crystal; symmetry; case; method; remark; result; measured
AlCu2InO4; C2/m; -; LDA; -; "length of lattice vector a 11.41 Å; b lattice parameter 3.023 Å; unit-cell parameter c 5.378 Å; mass density 6.022 g/cm³; nearest-neighbor distance averaged over all atoms 1.867 Å; lattice angle β of the conventional cell 98.24 °"; -
O4Sn3Zn; P4mm; -; PBE0; -; computed VBM–CBM gap 2.23 eV; -
Ti3VO8; Cm; +1% biaxial strain in the (001) plane, other dimensions held; PBE; -; net spin moment 0.08 μ_B/atom; -
YAlN2; R-3m; -; PBEsol; -; mean atomic volume 11.3 Å³/atom; -
W2SSeTe2; P3m1; -; r2SCAN+D3(BJ); -; computed lowest direct bandgap 1.180 eV; -
Ge3O8Zr; P2/m; -; LDA; without LO-TO splitting; maximum zone-center phonon frequency (no LO-TO splitting) 819 cm-1; -
MnFeP2S6; C2; +2.25% uniaxial strain along [010]; rev-vdW-DF2; -; "DOS within ~0.2 eV of E_F 0.697 states/eV per atom; spin polarization ratio near the Fermi energy -7.46 %; highest spin magnetic moment among all atomic sites 3.918 μ_B; elastic strain energy 2.090 meV atom⁻¹; σ_uniaxial (tensile > 0) 1.713 GPa"; -
MoSe8TaW2; Pmm2; (010) biaxial strain, ε = -1%; PBE+D3(BJ); -; mean atomic volume 19.8 Å³/atom; -
CoFeMn2; P4mm; (110) biaxial strain, ε = -1.5%; PBE; -; mean atomic volume 11.2 Å³/atom; -
GaIn2P2Sb; P3m1; -; PBEsol; -; incompressibility 61 GPa; -
Al4PbSi; R3m; -; PBE; doubtful: it includes the strain energy of another functional's geometry; heat of formation 0.27 eV per atom; -
HfPtSi; F-43m; at p = 16 GPa; PBE; -; mean atomic volume 17.4 Å³/atom; HfPtSi (Pnma) at ambient pressure: volume = 15.91 Å³/atom (diffraction)
AlGaN2; P3m1; at p = 0.5 GPa; PW91; -; computed lowest direct bandgap 2.725 eV; -
cubic titania; Fm-3m; -; r2SCAN; -; incompressibility 275 GPa; TiO2 (P42/mnm): bulk modulus = 213 GPa (Hill average of measured elastic constants)
PbGeSSe; P4/mmm; -; SevenNet-l3i5 (machine-learned potential); -; incompressibility 56 GPa; -
Zr3Fe4Sb2; P-62m; +1.5% uniaxial strain along [11-20]; PBEsol; -; "elastic strain energy 1.735 meV atom⁻¹; σ_uniaxial (tensile > 0) 2.320 GPa"; -
HfS2Se2V; -; 2D form, uniaxially strained by +1% along a shortest lattice vector; PBE; -; net spin moment 0.18 μ_B/atom; -
Y2ZnO4; R3m; -; MACE-MPA-0 (machine-learned potential); -; lowest q = 0 optical phonon frequency ν_opt (minus sign if imaginary) 79.74 cm-1; -
HfO6Pb2Ti; I4/m; +3% [100] uniaxial strain, lateral dimensions fixed; PBE; -; "elastic strain energy 8.570 meV atom⁻¹; σ_uniaxial (tensile > 0) 7.028 GPa"; -
tetragonal hafnium dioxide; -; (001) plane strained biaxially by +3%, remaining dimensions unchanged; PBEsol; -; "elastic strain energy 35.69 meV atom⁻¹; mean biaxial stress (tension positive) 17.03 GPa"; -
HAlO2; Pnnm; -; PBE; -; mean atomic volume 7.1 Å³/atom; HAlO2 (Pnma): volume = 7.38 Å³/atom (diffraction)
MgCdSSe; P3m1; +2.4% biaxial strain in the (10-10) plane; PBE; without LO-TO splitting; maximum zone-center phonon frequency (no LO-TO splitting) 285 cm-1; -
AlCu3In2O6; C2/m; -; SevenNet-0 (machine-learned potential); without LO-TO splitting; maximum zone-center phonon frequency (no LO-TO splitting) 665 cm-1; -
Nb3Si; I-4; (001) biaxial strain, ε = -1.5%; AM05; -; DOS within ~0.4 eV of E_F 0.734 states/eV per atom; -
NbO6Sr2Ti; P4/mmm; (001) biaxial strain, ε = -3%; PBEsol; -; mean atomic volume 11.9 Å³/atom; -
CGe5Si4Sn2; Cm; -; r2SCAN; -; heat of formation 0.25 eV per atom; -
MgTe2Zn; R3m; at p = 0.5 GPa; PBEsol; -; computed VBM–CBM gap 1.33 eV; -
In3PAs2; I-4m2; -; mBJ; -; computed VBM–CBM gap 0.65 eV; In3PAs2 (alloy, F-43m): band gap = 0.7 eV (0 K, transmission edge and photoluminescence)
MgPbS2; R3m; at p = 2 GPa; LDA; -; "length of lattice vector a 3.959 Å; unit-cell parameter c 22.81 Å; mass density 4.757 g/cm³; nearest-neighbor distance averaged over all atoms 2.482 Å; d_min(Pb–first shell) 2.698 Å; d_max from Pb to its first coordination shell 2.698 Å"; -
cubic lead hafnate; -; Pmmm initial structure; PBEsol; -; mean atomic volume 13.9 Å³/atom; PbHfO3 (Pbam): volume = 14.12 Å³/atom (diffraction)
HgMnTe2; Cm; in the CdMnTe2 lattice; PBEsol; -; "nearest-neighbor distance averaged over all atoms 2.700 Å; ⟨d_NN⟩ (Hg site, 4-fold coordination) 2.805 Å"; -
sanmartinite (zinc tungstate); -; -; GW (G₀W₀@PBE); -; computed VBM–CBM gap 4.34 eV; -